Calculated properties

Within DFT-HSE06, tetragonal Hg2GeTe4 (I-4, #82) is found to have a calculated minimum direct energy gap of 0.80 eV and a calculated band gap with SOC of 0.50 eV. As measured, Hg2GeTe4 (I-4) has a band gap of 0.4 eV (polycrystal, Goldsmid-Sharp estimate from the measured Seebeck maximum).

Within r²SCAN+U, monoclinic W7ZrSi16O48 (C2, #5) is found to have a V/N of 12.4 Å3/atom.